| crystal | space group | case | functional | remark | result | lab value |
|---|---|---|---|---|---|---|
| orthorhombic LuCr<sub>2</sub>Co<sub>2</sub>B | Cmm2 | - | DFT-PBE | - | net magnetic moment 0.0 μB per atom | - |
| W2MoCrN4 | Cm | -1.5% biaxial strain in the (100) plane | DFT-PBE | doubtful | lattice constant a 12.31 Å; lattice constant b 2.789 Å; lattice constant c 4.836 Å; density 12.43 g/cm³; mean distance to the nearest neighbour 2.106 Å; shortest distance from Cr to its first shell of neighbours 2.080 Å | - |
| cubic SrVO3 | Pm-3m | spins ferromagnetic | DFT-PBEsol | - | lattice constant a 3.812 Å; density 5.591 g/cm³; mean distance to the nearest neighbour 2.064 Å | SrVO3 (Pm-3m): a = 3.841 Å (diffraction) |
| tetragonal ordered In<sub>0.6</sub>Al<sub>0.4</sub>P | I-4m2 | (001) plane strained biaxially by -2% | DFT-PBEsol | - | mean electron effective mass 0.16 electron masses | - |
| trigonal RuMo<sub>5</sub>N<sub>6</sub> | P-3m1 | - | DFT-r2SCAN | - | density of states within about 0.4 eV of the Fermi level 0.569 states/eV per atom | - |
| ordered WSe<sub>0.5</sub>Te<sub>1.5</sub> | - | free-standing 2D crystal | PET-OMat-S (machine-learned potential) | without LO-TO splitting | highest zone-center phonon frequency 260 cm⁻¹ | - |
| tetragonal HfVO<sub>4</sub> | P-4m2 | - | LAK | doubtful: it includes the strain energy of another functional's geometry | formation energy -3.2 eV per atom | - |
| cubic MnTe<sub>2</sub> | Pa-3 | - | DFT (LDA) | doubtful | formation energy -0.1 eV per atom | formation enthalpy = -30 kcal/mol (298 K) |
| ZrGeO4 | P-4m2 | - | DFT-PBE | doubtful | hole mass (harmonic mean over directions) 1.543 m_e | - |
| trigonal Sr<sub>2</sub>PbMnO<sub>6</sub> | P-3m1 | - | CHGNet 0.3.0 (machine-learned potential) | not the ground state; without LO-TO splitting | highest zone-center phonon frequency 578 cm⁻¹ | - |
| MgHgCl4 | P-4m2 | - | GW (G0W0 from PBE) | - | calculated band gap 4.3 eV | - |
| orthorhombic CoFe<sub>7</sub>B<sub>4</sub> | Cmm2 | - | PET-OMat-S (machine-learned potential) | without LO-TO splitting | highest zone-center phonon frequency 547 cm⁻¹ | - |